First-principles data

According to hybrid DFT (HSE06), the cesium lead cadmium bromide Cs2PbCdBr6 (space group P4/mmm) has a computed direct gap E_g,dir of 2.682 eV.
At the MACE-MPA-0 (machine-learned potential) level, the copper manganese oxide Cu6MnO8 (space group R-3m) (remark: without LO-TO splitting) shows a maximum zone-center phonon frequency (no LO-TO splitting) of 509 cm⁻¹.
At the DFT (PBE) level, α-silicon nitride (+1.6% strain along [0001], no Poisson relaxation) shows a computed bandgap of 4.7 eV. Measurements on unstrained Si3N4 (P31c) find an optical gap of 5.6 eV (powder, diffuse reflectance edge).
According to EAM (force field), Ni3Fe (space group R-3m) (-1% biaxial strain in the (0001) plane) has a strain energy E_s of 2.599 meV/atom and a direction-averaged in-plane stress σ_ip (positive for tension) of -3.883 GPa.
At the DFT (PBEsol) level, intermetallic W3Al (space group Pm-3n) shows a minimum optical phonon frequency ω_min at the Γ point (imaginary modes negative) of 126.2 cm⁻¹.
At the DFT (PBEsol) level, Sn2C3Si3 (space group Cm) (+0.75% [001] uniaxial strain) shows a DOS near E_F (about ±0.2 eV) of 0.184 states/eV per atom, a strain energy E_s of 0.553 meV/atom and a uniaxial tensile stress (negative in compression) of 1.214 GPa.
At the PET-OMat-S (machine-learned potential) level, Cr2O3 (space group R-3c) shows an average volume per atom of 10 A^3/atom. Measurements on it find a volume of 9.64 Å³/atom (diffraction).
At the GFN1-xTB (tight binding) level, Si2GeSn (space group P3m1) (+2.25% strain along [11-20], no Poisson relaxation) shows a strain energy E_s of 3.950 meV/atom and a uniaxial tensile stress (negative in compression) of 2.163 GPa.
According to DFT (PBE), the scandium indium nitride Sc3InN4 (space group R-3m) has a directionally averaged hole effective mass (harmonic mean) of 0.405 mₑ.
At the PBE+D3(BJ) level, MoSSe (space group Cm) (-1.2% biaxial strain in the (100) plane) shows a longest Mo bond length in the first coordination shell of 2.523 angstrom and a strain perpendicular to the (100) plane of 0.473 %.
According to DFT (PBE), GaAlNAs (space group P3m1) has a ΔE_f of -0.3 eV atom⁻¹.
According to DFT (LDA), AgInOSe (space group Pmm2) (at 2 GPa) has a DOS near E_F (about ±0.2 eV) of 0.329 states/eV per atom.
According to PBE+U, cubic perovskite lead titanate has a directionally averaged hole effective mass (harmonic mean) of 0.436 mₑ.
At the WC level, InAlN2 (space group P3m1) (-1% uniaxial strain along [0001]) shows a strain energy E_s of 1.191 meV/atom and a uniaxial tensile stress (negative in compression) of -2.788 GPa.
At the DFT (r2SCAN) level, RuIr (space group R-3m) (+3.6% shear strain between [0001] and [1-100]) shows a nearest-neighbor distance averaged over all atoms of 2.679 angstrom, a min. Ir–1NN distance of 2.679 angstrom and a longest Ir bond length in the first coordination shell of 2.747 angstrom.
According to PET-MAD-S 1.6 (machine-learned potential), silica (space group P1) (ε_biax = -2% in the (001) plane) has an average volume per atom of 17 A^3/atom. In the lab, unstrained SiO2 (P1) shows a volume of 14.74 Å³/atom (diffraction).